Computed values

## Hg2STe in R3m, (11-20) surface, 6.6 Å film
AM05 results
electron affinity: 3.9 eV

## Ga2In2SSe3 in P3m1, point defect Si_Ga (next to 1 In and 3 Se), biaxially strained by +1% in the ordered crystal's own (0001) plane, 1 out of 8
r²SCAN+rVV10 results
remark: doubtful
substitution energy: 1.9 eV

## SrCrO2 in P4/mmm, Au substituting for Cr, 1 in 8
PBE+rVV10L+U results
remark: doubtful: the moment doesn't fit the electron count, so bands are partly filled on this k-mesh
net spin moment of the cell: 3.889 μB
largest spin moment on one atom: 3.595 μB

## Cd10SSe8Te in C222
Stillinger-Weber (force field) results
bulk modulus: 53 GPa

## Cs2TeI6 in Fm-3m, (111) surface, 6.7 Å film
SCAN results
electron affinity: 4.1 eV

## As4Be2GeSi in I-4, neutral point defect V_As, 32-atom supercell
PBE results
mean outward shift of the defect site's first shell of neighbours: 0.061 Å
largest shift of a host atom: 0.432 Å

## CGe2Si3 in P3m1, point defect N_C, biaxially strained by +2.25% in the ordered crystal's own (0001) plane, 1 out of 4
PET-OMAD-S (machine-learned potential) results
substitution energy: -1.8 eV

## Al3AsO12P2 in C2
HSE06@PBE results
calculated band gap: 6.4 eV

## Ni4Pd in R-3m, (10-11)-oriented surface, film thickness 4.5 Å
r2SCAN results
density of states within about 0.2 eV of the Fermi level: 0.851 states/eV per atom
spin polarisation near the Fermi level: -64.70 %
largest spin moment on one atom: 1.051 μB

## C3N3NbTa5 in Imm2, neutral point defect C_N (next to 5 Ta), 36-atom supercell
PBE results
density of states within about 0.4 eV of the Fermi level: 0.347 states/eV per atom

## CdO in F-43m, (110) surface, 10.7 Å film
PBEsol results
surface energy: 0.8 J/m²
measured: CdO (Fm-3m): mean surface energy = 0.5 J/m² (rough surface enthalpy from heat of dissolution of powder, heat of solution calorimetry)

## ZrV2 in I41/amd, Hf substituting for Zr, under +2.4% of biaxial strain in the (001) plane, 1 in 8
AM05 results
density of states within about 0.4 eV of the Fermi level: 1.812 states/eV per atom

## antifluorite disodium selenide
HSE06@PBE results
calculated smallest direct gap: 2.854 eV

## C15 Laves phase BaPd2 in Fd-3m, neutral point defect V_Pd, supercell of 24 atoms, under barium-rich conditions
MACE-MPA-0 (machine-learned potential) results
formation energy: 0.6 eV

## Cd2TeSe in P-4m2
PET-MAD-S 1.6 (machine-learned potential) results
bulk modulus: 42 GPa

## GaN3Sc2 in P-3m1, point defect Al_Ga, 1/4 substitution
PBEsol results
substitution energy: -2.1 eV

## MgO2Zn in P-4m2, neutral point defect V_Zn, 32-atom supercell
r²SCAN+D4 results
net spin moment of the cell: 2 μB
largest spin moment on one atom: 0.289 μB

## C3SiTaTi in Imm2
PBE results
lattice constant a: 3.264 Å
lattice constant b: 3.269 Å
lattice constant c: 14.26 Å

## ilmenite cadmium metastannate in R-3
HSE06@PBE results
calculated band gap: 2.7 eV
measured: band gap = 3.07 eV (ilmenite)

## Ba2HfS4 in I4/mmm, point defect La_Ba, 10% La substitution
PBE results
lattice constant a: 4.965 Å
lattice constant c: 15.66 Å
mean distance from the doped site to its 9 nearest neighbours: 3.192 Å
change in volume per atom: -1.294 %

## YFe4Al8 in I4/mmm, neutral Fe-on-Al antisite (14-fold site), 26-atom cell, from the pure elements
PBE results
remark: doubtful: it includes the strain energy of another functional's geometry
formation energy: 0.8 eV

## BaCaSb4 in Pm, neutral point defect Ca_Sb (site 1 of 4), 24-atom supercell
revPBE+D3(BJ) results
density of states within about 0.4 eV of the Fermi level: 0.326 states/eV per atom

## CoFe in Cmmm
PET-OMat-S (machine-learned potential) results
volume: 11 Å³ per atom
measured: CoFe (Pm-3m): volume = 11.66 Å³/atom (diffraction)

## AlAsGa3N3 in P3m1, point defect C_N (site 1 of 6), 5.56% C substitution
PBE results
density of states within about 0.4 eV of the Fermi level: 0.092 states/eV per atom

## Bi2InS6Sb in Cm
GW (G0W0@PBE) results
calculated band gap: 1.6 eV

## 4H-Ag in P63/mmc, (0001) surface, 11.7 Å film
MEAM (force field) results
surface energy: 0.8 J/m²
measured: Ag (Fm-3m): mean surface energy = 1.12 J/m² (at the melting point)

## CoGe6NiRu in P3m1, (11-20)-oriented surface, film thickness 8.1 Å
r2SCAN results
calculated band gap: 0.0 eV

## HfSSe in P3m1, point defect Ga_Hf (site 1 of 2), 1/8 substitution
r²SCAN+D3(BJ) results
lattice constant a: 3.659 Å
lattice constant c: 12.24 Å
mean distance from the doped site to its 6 nearest neighbours: 2.562 Å
change in volume per atom: -1.084 %

## Fe2PtPd in Pmmm
PBE results
magnetic moment: 1.7 μB per atom

## AlGaInP3 in Imm2, (010)-oriented surface, film thickness 7.9 Å
BLYP+D3 results
electron affinity: 3.6 eV

## Hf3Se8Sn, sheet
PET-OMAD-S+D3(BJ) (machine-learned potential) results
remark: doubtful: the cell and its end members may not have kept one structure
energy of mixing from SnSe2 and HfSe2 as such sheets: 30.43 meV/atom

## As3Ga5P2 in R3m, (11-20)-oriented surface, film thickness 8.0 Å
PBE results
surface energy: 0.6 J/m²